{"compound": "La2ScAlO6", "space_group": "I4/m, tetragonal", "system": "+1.6% (001) biaxial strain", "method": "MACE-MPA-0 (machine-learned potential)", "volume [Å³/atom]": 12.5}
{"compound": "MnSnNAs", "space_group": "P3m1", "system": "on the lattice of MnSnNSb", "method": "DFT-PBEsol", "calculated band gap [eV]": 0.00}
{"compound": "ilmenite (TiFeO3)", "system": "ε_[0001] = -1%, uniaxial", "method": "DFT-PBEsol", "density of states within about 0.2 eV of the Fermi level [states/eV per atom]": 0.374, "spin polarisation near the Fermi level [%]": -100, "largest spin moment on one atom [μB]": 3.347, "energy relative to the unstrained cell [meV/atom]": 0.584, "uniaxial stress, positive in tension [GPa]": -1.998, "observed": "unstrained TiFeO3 (ilmenite, R-3): ordered moment = 4 μB (for Fe)"}
{"compound": "PVO4", "space_group": "Cmmm, orthorhombic", "system": "same cell size and shape as PNbO4", "method": "DFT (r2SCAN)", "calculated band gap [eV]": 0.00}
{"compound": "PtCuAl", "space_group": "I4mm, tetragonal", "system": "pressure: 3 GPa", "method": "DFT-PBEsol", "change in volume [%]": -1.645}
{"compound": "Pt3IrAl4", "space_group": "R3, rhombohedral", "method": "LAK", "remark": "doubtful: it includes the strain energy of another functional's geometry", "energy of formation [eV/atom]": -1.02}
{"compound": "InVP2Cl2", "space_group": "P-6m2, hexagonal", "method": "SCAN", "remark": "doubtful: it includes the strain energy of another functional's geometry", "energy of formation [eV/atom]": -0.51}
{"compound": "Zr3GeO8", "space_group": "Immm", "method": "DFT (r2SCAN)", "remark": "doubtful: it includes the strain energy of another functional's geometry", "energy of formation [eV/atom]": -3.20}
{"compound": "Sr3SiSe", "space_group": "P3m1", "system": "at 1 GPa", "method": "DFT-PBE", "lowest optical phonon at the zone centre (negative if imaginary) [cm⁻¹]": 47.90}
{"compound": "NaInHf2Se6", "space_group": "Amm2, orthorhombic", "system": "pressure: 4 GPa", "method": "DFT-PBEsol", "remark": "doubtful", "density of states within about 0.2 eV of the Fermi level [states/eV per atom]": 0.167}
{"compound": "Y3GaP4", "space_group": "Pm-3m, cubic", "method": "PET-MAD-S 1.6 (machine-learned potential)", "energy of formation [eV/atom]": -1.30}
{"compound": "ThGa2", "space_group": "P6/mmm, hexagonal", "system": "-0.75% (0001) biaxial strain", "method": "DFT-PBEsol", "volume [Å³/atom]": 21.4, "observed": "unstrained ThGa2 (P6/mmm): volume = 22.17 Å³/atom (diffraction)"}
{"compound": "Ti2TaMo3", "space_group": "Cmmm, orthorhombic", "system": "-2% (001) biaxial strain", "method": "DFT-PBEsol", "lattice constant a [Å]": 3.112, "lattice constant b [Å]": 4.500, "lattice constant c [Å]": 13.27, "density [g/cm³]": 10.09, "mean distance to the nearest neighbour [Å]": 2.685, "shortest distance from Mo to its first shell of neighbours [Å]": 2.668}
{"compound": "α-quartz SiO2", "space_group": "P3221, trigonal", "method": "BKS (force field)", "bulk modulus [GPa]": 41, "observed": "bulk modulus = 36 GPa (quartz, 298 K)"}
{"compound": "Pb2GeSiO8", "space_group": "P3, trigonal", "method": "PBE+D3", "calculated smallest direct gap [eV]": 1.434}
{"compound": "NaScF4", "space_group": "R-3m", "method": "DFT-PBE", "bulk modulus [GPa]": 61}
{"compound": "ScIn2N3", "space_group": "P3m1", "method": "PET-OMAD-S (machine-learned potential)", "elastic constant C44 [GPa]": 37.58}
{"compound": "BaTi2SnO6", "space_group": "P4/mmm, tetragonal", "method": "SCAN", "energy of formation [eV/atom]": -2.95}
{"compound": "CdHgBr4", "space_group": "P-4m2", "system": "+1.5% biaxial strain in the (001) plane, other dimensions held", "method": "HSE06@PBE", "calculated band gap [eV]": 2.80}
{"compound": "Cr5P4I4", "space_group": "P3m1, trigonal", "system": "+2% (0001) biaxial strain", "method": "SevenNet-l3i5 (machine-learned potential)", "energy relative to the unstrained cell [meV/atom]": 5.048, "mean in-plane stress, positive in tension [GPa]": 1.683}
{"compound": "rock-salt HfN", "system": "pressure: 10 GPa", "method": "DFT-PBE", "density of states within about 0.2 eV of the Fermi level [states/eV per atom]": 0.300, "mean Fermi velocity [10⁵ m/s]": 10.94, "shear modulus (Hill average) [GPa]": 175.7, "Young's modulus (Hill average) [GPa]": 444.4, "elastic constant C11 [GPa]": 693.4, "elastic constant C12 [GPa]": 124.9, "observed": "HfN (Fm-3m) at ambient pressure: Young's modulus = 420 GPa (ceramic, 298 K, stoichiometric, porosity unknown), C12 = 119 GPa (295 K, neutron scattering); HfN (rock salt, Fm-3m) at ambient pressure: shear modulus = 174 GPa, C11 = 679 GPa"}
{"compound": "GeCSi6", "space_group": "Cm, monoclinic", "system": "-2.4% (100) biaxial strain", "method": "optB88-vdW", "volume [Å³/atom]": 18.2}
{"compound": "GdYSb2", "space_group": "R-3m, rhombohedral", "method": "DFT-PBE", "largest spin moment on one atom [μB]": 6.777}
{"compound": "CoRuAl2", "space_group": "P4/mmm, tetragonal", "method": "DFT-PBEsol", "elastic constant C13 [GPa]": 143.7, "elastic constant C33 [GPa]": 341.3, "elastic constant C44 [GPa]": 134.2, "Poisson's ratio (Hill average)": 0.257, "longitudinal speed of sound in a polycrystal [km/s]": 7.062, "transverse speed of sound in a polycrystal [km/s]": 4.038}
{"compound": "ordered Zr0.5Hf0.5O2", "space_group": "P-4m2, tetragonal", "system": "+2% (001) biaxial strain", "method": "DFT-PBE", "remark": "without LO-TO splitting", "top optical phonon [cm-1]": 613}
{"compound": "K2Na2OI2", "space_group": "I4/mmm, tetragonal", "method": "DFT-PBEsol", "remark": "doubtful", "hole mass (harmonic mean over directions) [m_e]": 1.444}
{"compound": "beta-Si3N4", "space_group": "P63/m", "system": "started as P63", "method": "MS2", "energy of formation [eV/atom]": -1.18, "observed": "formation enthalpy = -828 kJ/mol (powder, 298.15 K, fluorine combustion calorimetry)"}
{"compound": "TiCrAlC", "space_group": "P3m1, trigonal", "method": "DFT-PBE", "density of states within about 0.4 eV of the Fermi level [states/eV per atom]": 0.623}
{"compound": "InGa2Sb3", "space_group": "Cmc21, orthorhombic", "method": "DFT-PBEsol", "energy of formation [eV/atom]": -0.09}
{"compound": "BaSrHfZrO6", "space_group": "P2/m, monoclinic", "system": "pressure: 6 GPa", "method": "RPBE", "remark": "doubtful", "hole mass (harmonic mean over directions) [m_e]": 1.473}
{"compound": "PtZrTiS6", "system": "ultrathin sheet, +3% in-plane biaxial strain", "method": "DFT-PBE", "ionization energy [eV]": 6.39}
{"compound": "SnSiTe", "space_group": "P4/nmm, tetragonal", "system": "+2.4% (001) biaxial strain, out-of-plane dimension fixed", "method": "LAK", "density of states within about 0.2 eV of the Fermi level [states/eV per atom]": 0.377}